Simulation summary

- SrPdFeAs2 in F222: PBEsol a 5.862 Å, b 5.867 Å, cell length c 11.18 Å, density 6.906 g/cm3, average nearest-neighbor distance 2.615 Å, distance from strontium to the closest atom in its first coordination shell 3.290 Å
- SmS2 in P21/c: rVV10 a 8.275 Å, b 4.019 Å, cell length c 7.938 Å, density 5.396 g/cm3, average nearest-neighbor distance 2.610 Å, conventional-cell β 90.17 °; vs lab value: SmS2 (cubic): density = 5.66 g/cm³
- CuAuSn in I4/mmm, +1% biaxial strain in the (001) plane: r2SCAN a 4.161 Å, cell length c 12.64 Å, density 11.50 g/cm3, average nearest-neighbor distance 2.683 Å, distance from copper to the closest atom in its first coordination shell 2.653 Å, distance from copper to the furthest atom in its first coordination sphere 2.943 Å
- Ti2Se3 in R-3m: r2SCAN+rVV10 a 3.623 Å, cell length c 27.07 Å, density 5.385 g/cm3, average nearest-neighbor distance 2.559 Å, distance from titanium to the closest atom in its first coordination shell 2.550 Å, distance from titanium to the furthest atom in its first coordination sphere 2.598 Å
- VFe2Ni3 in P4/mmm, +0.8% biaxial strain in the (001) plane: PBEsol a 2.493 Å, cell length c 10.67 Å, density 8.484 g/cm3, average nearest-neighbor distance 2.486 Å, distance from nickel to the closest atom in its first coordination shell 2.482 Å, distance from nickel to the furthest atom in its first coordination sphere 2.541 Å
- Li2CaAsP in Fmm2, I4mm order: r2SCAN a 5.826 Å, b 5.830 Å, cell length c 10.62 Å, density 2.945 g/cm3, average nearest-neighbor distance 2.581 Å
- WSe2 in P-6m2, +1.5% biaxial strain in the (0001) plane: HSE06+D3 a 3.315 Å, cell length c 20.18 Å, density 8.865 g/cm3, average nearest-neighbor distance 2.524 Å, distance from tungsten to the closest atom in its first coordination shell 2.524 Å, distance from tungsten to the furthest atom in its first coordination sphere 2.524 Å; vs lab value: unstrained WSe2 (hexagonal, P63/mmc): density = 9 g/cm³
- C5FeO5 in C2/c, at 2 GPa: r2SCAN+D3(BJ) a 11.10 Å, b 6.398 Å, cell length c 8.706 Å, density 2.223 g/cm3, average nearest-neighbor distance 1.199 Å, distance from oxygen to the closest atom in its first coordination shell 1.139 Å; vs lab value: C5FeO5 (C2/c): a = 11.71, b = 6.8, c = 9.28 Å (X-ray diffraction, on the paper's own axes)
- Ir5CuAl4 in P4/mmm, -0.5% biaxial strain in the (001) plane: r2SCAN a 2.972 Å, cell length c 15.00 Å, density 14.20 g/cm3, average nearest-neighbor distance 2.552 Å, distance from copper to the closest atom in its first coordination shell 2.601 Å, distance from copper to the furthest atom in its first coordination sphere 2.972 Å
- V3Se4 in P-1, +2.25% uniaxial strain along [100]: PBEsol a 3.303 Å, b 6.057 Å, cell length c 6.896 Å, density 6.449 g/cm3, average nearest-neighbor distance 2.463 Å, distance from selenium to the closest atom in its first coordination shell 2.415 Å
- CaCu2TiS4 in I222, at 3 GPa: r2SCAN a 6.082 Å, b 6.568 Å, cell length c 7.460 Å, density 3.826 g/cm3, average nearest-neighbor distance 2.326 Å, average of the 8 shortest interatomic distances from the Ca site 2.990 Å
- C30H12O4 in P-1, at 8 GPa: rVV10 a 8.323 Å, b 8.957 Å, cell length c 11.04 Å, density 2.055 g/cm3, average nearest-neighbor distance 1.215 Å, distance from carbon to the closest atom in its first coordination shell 1.075 Å; vs lab value: C30H12O4 (P-1): a = 9.009, b = 9.437, c = 12.056 Å (single crystal, 298 K, synchrotron single-crystal X-ray diffraction, on the paper's own axes)